DFT results

cubic pyrochlore Y₂Ge₂O₇; r2SCAN; κ_lat along the a axis at 300 K from the phonon Boltzmann equation in r2SCAN 7.80 W m-1 K-1; b-axis κl at T = 300 K obtained by solving the BTE with the r²SCAN functional 7.80 W m-1 K-1; lattice thermal conductivity κL in the c direction at 300 K from the phonon BTE with the r2SCAN functional 7.80 W m-1 K-1; Λ50 at 300 K (phonon BTE, r2SCAN) 59.1 nm; Tr(κL)/3 of the isotopically pure material at 300 K (BTE, r2SCAN functional) 7.85 W m-1 K-1; four-phonon scattering rate of heat-carrying phonons normalized to their total rate at 300 K (Boltzmann equation, r2SCAN functional) 6.0 %
MgZnSe2 (Pmn21); r2SCAN+rVV10; κ_lat along the a axis at 300 K from the phonon Boltzmann equation in r2SCAN 13.89 W m-1 K-1; b-axis κl at T = 300 K obtained by solving the BTE with the r²SCAN functional 12.08 W m-1 K-1; lattice thermal conductivity κL in the c direction at 300 K from the phonon BTE with the r2SCAN functional 12.36 W m-1 K-1; Λ50 at 300 K (phonon BTE, r2SCAN) 109.1 nm; Tr(κL)/3 of the isotopically pure material at 300 K (BTE, r2SCAN functional) 13.40 W m-1 K-1; four-phonon scattering rate of heat-carrying phonons normalized to their total rate at 300 K (Boltzmann equation, r2SCAN functional) 15.0 %
rhombohedral ordered MgSe₀.₇₅S₀.₂₅ (#160); r2SCAN; κ_lat along the a axis at 300 K from the phonon Boltzmann equation in r2SCAN 18.98 W m-1 K-1; b-axis κl at T = 300 K obtained by solving the BTE with the r²SCAN functional 18.98 W m-1 K-1; lattice thermal conductivity κL in the c direction at 300 K from the phonon BTE with the r2SCAN functional 12.90 W m-1 K-1; Λ50 at 300 K (phonon BTE, r2SCAN) 76.6 nm; Tr(κL)/3 of the isotopically pure material at 300 K (BTE, r2SCAN functional) 18.22 W m-1 K-1; proportion of the scattering of heat-conducting phonons due to four-phonon processes at 300 K with the r²SCAN meta-GGA 13.7 %
trigonal Mg₂Al₂S₅ (#164); r2SCAN+rVV10; κ_lat along the a axis at 300 K from the phonon Boltzmann equation in r2SCAN 15.39 W m-1 K-1; b-axis κl at T = 300 K obtained by solving the BTE with the r²SCAN functional 15.39 W m-1 K-1; lattice thermal conductivity κL in the c direction at 300 K from the phonon BTE with the r2SCAN functional 1.46 W m-1 K-1; Λ50 at 300 K (phonon BTE, r2SCAN) 29.8 nm; Tr(κL)/3 of the isotopically pure material at 300 K (BTE, r2SCAN functional) 10.89 W m-1 K-1; four-phonon scattering rate of heat-carrying phonons normalized to their total rate at 300 K (Boltzmann equation, r2SCAN functional) 6.2 %
orthorhombic Y₃GaSe₂ (#71); r2SCAN (remark: without scattering by electrons; metallic, and in good metals electrons carry most of the heat; the lattice part leaves out scattering by electrons, so may be too high); κ_lat along the a axis at 300 K from the phonon Boltzmann equation in r2SCAN 17.97 W m-1 K-1; b-axis κl at T = 300 K obtained by solving the BTE with the r²SCAN functional 25.06 W m-1 K-1; lattice thermal conductivity κL in the c direction at 300 K from the phonon BTE with the r2SCAN functional 16.00 W m-1 K-1; Tr(κL)/3 of the isotopically pure material at 300 K (BTE, r2SCAN functional) 20.64 W m-1 K-1; highest principal lattice thermal conductivity (LTC) at 300 K from an r2SCAN phonon BTE calculation 25.06 W m-1 K-1
Zn5Te4S (Imm2); r2SCAN; κ_lat along the a axis at 300 K from the phonon Boltzmann equation in r2SCAN 9.49 W m-1 K-1; b-axis κl at T = 300 K obtained by solving the BTE with the r²SCAN functional 7.68 W m-1 K-1; lattice thermal conductivity κL in the c direction at 300 K from the phonon BTE with the r2SCAN functional 8.54 W m-1 K-1; Λ50 at 300 K (phonon BTE, r2SCAN) 183.8 nm; Tr(κL)/3 of the isotopically pure material at 300 K (BTE, r2SCAN functional) 8.81 W m-1 K-1; four-phonon scattering rate of heat-carrying phonons normalized to their total rate at 300 K (Boltzmann equation, r2SCAN functional) 14.0 %
tetragonal ThOs₄B₄ (#86); r2SCAN (remark: without scattering by electrons; metallic, and in good metals electrons carry most of the heat; the lattice part leaves out scattering by electrons, so may be too high); κ_lat along the a axis at 300 K from the phonon Boltzmann equation in r2SCAN 10.73 W m-1 K-1; b-axis κl at T = 300 K obtained by solving the BTE with the r²SCAN functional 10.73 W m-1 K-1; lattice thermal conductivity κL in the c direction at 300 K from the phonon BTE with the r2SCAN functional 20.77 W m-1 K-1; Tr(κL)/3 of the isotopically pure material at 300 K (BTE, r2SCAN functional) 14.38 W m-1 K-1; highest principal lattice thermal conductivity (LTC) at 300 K from an r2SCAN phonon BTE calculation 20.77 W m-1 K-1
AsPO5 (P41212); r2SCAN; κ_lat along the a axis at 300 K from the phonon Boltzmann equation in r2SCAN 6.13 W m-1 K-1; b-axis κl at T = 300 K obtained by solving the BTE with the r²SCAN functional 6.13 W m-1 K-1; lattice thermal conductivity κL in the c direction at 300 K from the phonon BTE with the r2SCAN functional 15.52 W m-1 K-1; Λ50 at 300 K (phonon BTE, r2SCAN) 41.4 nm; Tr(κL)/3 of the isotopically pure material at 300 K (BTE, r2SCAN functional) 9.29 W m-1 K-1; four-phonon scattering rate of heat-carrying phonons normalized to their total rate at 300 K (Boltzmann equation, r2SCAN functional) 8.9 %
cubic ordered In₀.₇₅Ga₀.₂₅P (#215); r2SCAN; κ_lat along the a axis at 300 K from the phonon Boltzmann equation in r2SCAN 49.12 W m-1 K-1; b-axis κl at T = 300 K obtained by solving the BTE with the r²SCAN functional 49.12 W m-1 K-1; lattice thermal conductivity κL in the c direction at 300 K from the phonon BTE with the r2SCAN functional 49.12 W m-1 K-1; Λ50 at 300 K (phonon BTE, r2SCAN) 519.6 nm; Tr(κL)/3 of the isotopically pure material at 300 K (BTE, r2SCAN functional) 49.91 W m-1 K-1; four-phonon scattering rate of heat-carrying phonons normalized to their total rate at 300 K (Boltzmann equation, r2SCAN functional) 26.2 %
trigonal SiSe₂ (#164); r2SCAN+rVV10; κ_lat along the a axis at 300 K from the phonon Boltzmann equation in r2SCAN 19.34 W m-1 K-1; b-axis κl at T = 300 K obtained by solving the BTE with the r²SCAN functional 19.34 W m-1 K-1; lattice thermal conductivity κL in the c direction at 300 K from the phonon BTE with the r2SCAN functional 2.18 W m-1 K-1; Λ50 at 300 K (phonon BTE, r2SCAN) 36.4 nm; Tr(κL)/3 of the isotopically pure material at 300 K (BTE, r2SCAN functional) 14.06 W m-1 K-1; four-phonon scattering rate of heat-carrying phonons normalized to their total rate at 300 K (Boltzmann equation, r2SCAN functional) 3.5 %
reidite (ZrSiO4) (I41/a); r2SCAN; κ_lat along the a axis at 300 K from the phonon Boltzmann equation in r2SCAN 18.24 W m-1 K-1; b-axis κl at T = 300 K obtained by solving the BTE with the r²SCAN functional 18.24 W m-1 K-1; lattice thermal conductivity κL in the c direction at 300 K from the phonon BTE with the r2SCAN functional 12.14 W m-1 K-1; Λ50 at 300 K (phonon BTE, r2SCAN) 53.3 nm; Tr(κL)/3 of the isotopically pure material at 300 K (BTE, r2SCAN functional) 16.51 W m-1 K-1; four-phonon scattering rate of heat-carrying phonons normalized to their total rate at 300 K (Boltzmann equation, r2SCAN functional) 1.9 % [measured: ZrSiO4 (zircon, I41/amd): thermal conductivity 4.01 W/(m K) (single crystal, in the basal plane, 318.7 K, natural crystal with some impurity), thermal conductivity 4.8 W/(m K) (along c, 298 K)]
tetragonal SrFeO₄ (#88); r2SCAN (remark: without scattering by spins); κ_lat along the a axis at 300 K from the phonon Boltzmann equation in r2SCAN 2.26 W m-1 K-1; b-axis κl at T = 300 K obtained by solving the BTE with the r²SCAN functional 2.26 W m-1 K-1; lattice thermal conductivity κL in the c direction at 300 K from the phonon BTE with the r2SCAN functional 1.42 W m-1 K-1; Tr(κL)/3 of the isotopically pure material at 300 K (BTE, r2SCAN functional) 1.98 W m-1 K-1; highest principal lattice thermal conductivity (LTC) at 300 K from an r2SCAN phonon BTE calculation 2.26 W m-1 K-1
tetragonal AgIn₂PSe₂ (#119); r2SCAN+rVV10; κ_lat along the a axis at 300 K from the phonon Boltzmann equation in r2SCAN 1.63 W m-1 K-1; b-axis κl at T = 300 K obtained by solving the BTE with the r²SCAN functional 1.63 W m-1 K-1; lattice thermal conductivity κL in the c direction at 300 K from the phonon BTE with the r2SCAN functional 0.62 W m-1 K-1; Λ50 at 300 K (phonon BTE, r2SCAN) 8.1 nm; Tr(κL)/3 of the isotopically pure material at 300 K (BTE, r2SCAN functional) 1.30 W m-1 K-1; four-phonon scattering rate of heat-carrying phonons normalized to their total rate at 300 K (Boltzmann equation, r2SCAN functional) 38.5 %
monoclinic Li₂CO₃; r2SCAN; κ_lat along the a axis at 300 K from the phonon Boltzmann equation in r2SCAN 8.75 W m-1 K-1; b-axis κl at T = 300 K obtained by solving the BTE with the r²SCAN functional 6.89 W m-1 K-1; lattice thermal conductivity κL in the c direction at 300 K from the phonon BTE with the r2SCAN functional 4.33 W m-1 K-1; Λ50 at 300 K (phonon BTE, r2SCAN) 32.0 nm; Tr(κL)/3 of the isotopically pure material at 300 K (BTE, r2SCAN functional) 6.91 W m-1 K-1; four-phonon scattering rate of heat-carrying phonons normalized to their total rate at 300 K (Boltzmann equation, r2SCAN functional) 34.4 % [measured: thermal conductivity 1.463 W/(m K) (solid)]
orthorhombic Lu₃InS₆ (#36); r2SCAN+rVV10; κ_lat along the a axis at 300 K from the phonon Boltzmann equation in r2SCAN 2.75 W m-1 K-1; b-axis κl at T = 300 K obtained by solving the BTE with the r²SCAN functional 2.20 W m-1 K-1; lattice thermal conductivity κL in the c direction at 300 K from the phonon BTE with the r2SCAN functional 3.38 W m-1 K-1; Λ50 at 300 K (phonon BTE, r2SCAN) 49.8 nm; Tr(κL)/3 of the isotopically pure material at 300 K (BTE, r2SCAN functional) 2.78 W m-1 K-1; four-phonon scattering rate of heat-carrying phonons normalized to their total rate at 300 K (Boltzmann equation, r2SCAN functional) 5.9 %
TiSn9O20 (C2/m); r2SCAN; κ_lat along the a axis at 300 K from the phonon Boltzmann equation in r2SCAN 26.11 W m-1 K-1; b-axis κl at T = 300 K obtained by solving the BTE with the r²SCAN functional 23.45 W m-1 K-1; lattice thermal conductivity κL in the c direction at 300 K from the phonon BTE with the r2SCAN functional 21.71 W m-1 K-1; Λ50 at 300 K (phonon BTE, r2SCAN) 73.3 nm; Tr(κL)/3 of the isotopically pure material at 300 K (BTE, r2SCAN functional) 24.56 W m-1 K-1; four-phonon scattering rate of heat-carrying phonons normalized to their total rate at 300 K (Boltzmann equation, r2SCAN functional) 3.5 %
ZnSc2S4 (Fd-3m); r2SCAN; κ_lat along the a axis at 300 K from the phonon Boltzmann equation in r2SCAN 9.07 W m-1 K-1; b-axis κl at T = 300 K obtained by solving the BTE with the r²SCAN functional 9.07 W m-1 K-1; lattice thermal conductivity κL in the c direction at 300 K from the phonon BTE with the r2SCAN functional 9.07 W m-1 K-1; Λ50 at 300 K (phonon BTE, r2SCAN) 132.0 nm; Tr(κL)/3 of the isotopically pure material at 300 K (BTE, r2SCAN functional) 9.14 W m-1 K-1; four-phonon scattering rate of heat-carrying phonons normalized to their total rate at 300 K (Boltzmann equation, r2SCAN functional) 5.6 %
Mo2O3 (R-3c); r2SCAN (remark: without scattering by electrons); κ_lat along the a axis at 300 K from the phonon Boltzmann equation in r2SCAN 34.45 W m-1 K-1; b-axis κl at T = 300 K obtained by solving the BTE with the r²SCAN functional 34.45 W m-1 K-1; lattice thermal conductivity κL in the c direction at 300 K from the phonon BTE with the r2SCAN functional 48.44 W m-1 K-1; Tr(κL)/3 of the isotopically pure material at 300 K (BTE, r2SCAN functional) 43.76 W m-1 K-1; highest principal lattice thermal conductivity (LTC) at 300 K from an r2SCAN phonon BTE calculation 48.44 W m-1 K-1
Ruddlesden-Popper Ba₂ZrO₄; r2SCAN+rVV10; κ_lat along the a axis at 300 K from the phonon Boltzmann equation in r2SCAN 4.39 W m-1 K-1; b-axis κl at T = 300 K obtained by solving the BTE with the r²SCAN functional 4.39 W m-1 K-1; lattice thermal conductivity κL in the c direction at 300 K from the phonon BTE with the r2SCAN functional 3.36 W m-1 K-1; Λ50 at 300 K (phonon BTE, r2SCAN) 14.8 nm; Tr(κL)/3 of the isotopically pure material at 300 K (BTE, r2SCAN functional) 4.06 W m-1 K-1; four-phonon scattering rate of heat-carrying phonons normalized to their total rate at 300 K (Boltzmann equation, r2SCAN functional) 15.0 %
tetragonal BiGa₂S₄ (#126); r2SCAN; κ_lat along the a axis at 300 K from the phonon Boltzmann equation in r2SCAN 3.16 W m-1 K-1; b-axis κl at T = 300 K obtained by solving the BTE with the r²SCAN functional 3.16 W m-1 K-1; lattice thermal conductivity κL in the c direction at 300 K from the phonon BTE with the r2SCAN functional 7.28 W m-1 K-1; Λ50 at 300 K (phonon BTE, r2SCAN) 58.1 nm; Tr(κL)/3 of the isotopically pure material at 300 K (BTE, r2SCAN functional) 4.60 W m-1 K-1; four-phonon scattering rate of heat-carrying phonons normalized to their total rate at 300 K (Boltzmann equation, r2SCAN functional) 8.0 %
argutite (GeO₂); r2SCAN; κ_lat along the a axis at 300 K from the phonon Boltzmann equation in r2SCAN 39.01 W m-1 K-1; b-axis κl at T = 300 K obtained by solving the BTE with the r²SCAN functional 39.01 W m-1 K-1; lattice thermal conductivity κL in the c direction at 300 K from the phonon BTE with the r2SCAN functional 62.27 W m-1 K-1; Λ50 at 300 K (phonon BTE, r2SCAN) 61.9 nm; Tr(κL)/3 of the isotopically pure material at 300 K (BTE, r2SCAN functional) 49.35 W m-1 K-1; four-phonon scattering rate of heat-carrying phonons normalized to their total rate at 300 K (Boltzmann equation, r2SCAN functional) 2.0 % [measured: GeO2 (P42/mnm): thermal conductivity 52.9 W/(m K) (film, 1100 nm, along c, 300 K, time-domain thermoreflectance)]
monoclinic Cs₂Zn₃SnP₄ (#8); r2SCAN+rVV10; κ_lat along the a axis at 300 K from the phonon Boltzmann equation in r2SCAN 1.30 W m-1 K-1; b-axis κl at T = 300 K obtained by solving the BTE with the r²SCAN functional 2.81 W m-1 K-1; lattice thermal conductivity κL in the c direction at 300 K from the phonon BTE with the r2SCAN functional 2.05 W m-1 K-1; Λ50 at 300 K (phonon BTE, r2SCAN) 26.0 nm; Tr(κL)/3 of the isotopically pure material at 300 K (BTE, r2SCAN functional) 2.03 W m-1 K-1; four-phonon scattering rate of heat-carrying phonons normalized to their total rate at 300 K (Boltzmann equation, r2SCAN functional) 16.0 %
rhombohedral ordered Hg₀.₂Cd₀.₈Te (#160); r2SCAN+rVV10; κ_lat along the a axis at 300 K from the phonon Boltzmann equation in r2SCAN 1.60 W m-1 K-1; b-axis κl at T = 300 K obtained by solving the BTE with the r²SCAN functional 1.60 W m-1 K-1; lattice thermal conductivity κL in the c direction at 300 K from the phonon BTE with the r2SCAN functional 1.06 W m-1 K-1; Λ50 at 300 K (phonon BTE, r2SCAN) 22.2 nm; Tr(κL)/3 of the isotopically pure material at 300 K (BTE, r2SCAN functional) 1.43 W m-1 K-1; four-phonon scattering rate of heat-carrying phonons normalized to their total rate at 300 K (Boltzmann equation, r2SCAN functional) 38.6 %
orthorhombic BaIn₂Sb₄ (#62); r2SCAN; κ_lat along the a axis at 300 K from the phonon Boltzmann equation in r2SCAN 0.69 W m-1 K-1; b-axis κl at T = 300 K obtained by solving the BTE with the r²SCAN functional 1.33 W m-1 K-1; lattice thermal conductivity κL in the c direction at 300 K from the phonon BTE with the r2SCAN functional 0.44 W m-1 K-1; Λ50 at 300 K (phonon BTE, r2SCAN) 16.6 nm; Tr(κL)/3 of the isotopically pure material at 300 K (BTE, r2SCAN functional) 0.82 W m-1 K-1; four-phonon scattering rate of heat-carrying phonons normalized to their total rate at 300 K (Boltzmann equation, r2SCAN functional) 11.4 % [measured: thermal conductivity 1.7 W/(m K) (polycrystal, 298 K, ingot sample, total, approximate), thermal conductivity 1.7 W/(m K) (298 K, total, ingot sample, p-type)]